Simulation summary

formula	space group	case	observed	theory	net spin moment [μB per atom]
CoPtNi	P3m1	-	-	PW91	0.93
CrFe	Pm-3m	1 + 1 superlattice	Fe0.5Cr0.5 (alloy, Im-3m): saturation moment per atom 0.93 μB (saturation magnetisation at 0 K)	DFT (LDA)	0.89
Bi$_{2}$ScFeO$_{6}$	R3	2 + 2 superlattice	-	DFT-PBE	0.50
Cr$_{2}$Se$_{2}$Te	-	freestanding sheet	-	DFT-HSE06	1.20
FeMnB$_{2}$	Pmc2$_{1}$	-	FeMnB2 (alloy, Pnma): saturation moment per atom 0.6816 μB (magnetometry)	DFT-PBE	0.79
Co$_{3}$Ge$_{2}$	P-6m2	-	-	DFT-PBE	0.39
EuCd$_{2}$SbAs	P-3m1	2 + 2 superlattice	-	RPBE	1.40
Co$_{2}$PdPtNi$_{2}$	P3m1	2 + 2 superlattice	-	DFT-r2SCAN	1.02